compound; space group; system; functional; result; experiment
B₁₂FHfN₂Sc₈; P3̄m1; -; DFT-r2SCAN; cell volume per atom 10.5 Å³/atom; -
Au₂BaSe₄Sn; P4̄2₁c; (001) face; DFT-r2SCAN; ionization energy 5.92 eV; -
NO₂₇STa₇Zn₈; Pm; -; DFT-PBEsol; "density ρ 6.52 g/cm³; energy above the lowest-energy combination of other phases 124 meV/atom"; -
Heusler AlMnRh₂; -; -; DFT-r2SCAN; bulk modulus 198 GPa; -
Ca5LaCu16Al7; Cm; -; DFT-r2SCAN; cell volume per atom 17.1 Å³/atom; -
zinc monoxide (ZnO); I4/m; -; the study of doping limits (r2SCAN, against HSE06's band edges); n-type doping limit below the conduction band minimum -1.28 eV; -
FePRu; P6̄2m; (101̄0) face; DFT-r2SCAN; surface energy γ 1.96 J/m2; -
As₄Mg; P4₁2₁2; -; DFT-HSE06; calculated band-gap energy 1.45 eV; -
zinc dioxide (ZnO₂); Pnnm; -; DFT-HSE06; calculated band-gap energy 3.72 eV; ZnO2 (Pa-3): band gap 4.5 eV (nanostructure, optical measurement)
Cl₈Li₂Pb₃; C2/m; -; HSEsol; cell volume per atom 28.0 Å³/atom; -
γ-indium sesquiselenide; -; -; r2SCAN+rVV10; "modulus of rigidity 14 GPa; Young's modulus (Y) 35 GPa"; -
manganese(II) tantalate (MnTa₂O₆); P4₂/mnm; (110) face; DFT-r2SCAN; surface energy γ 0.96 J/m2; -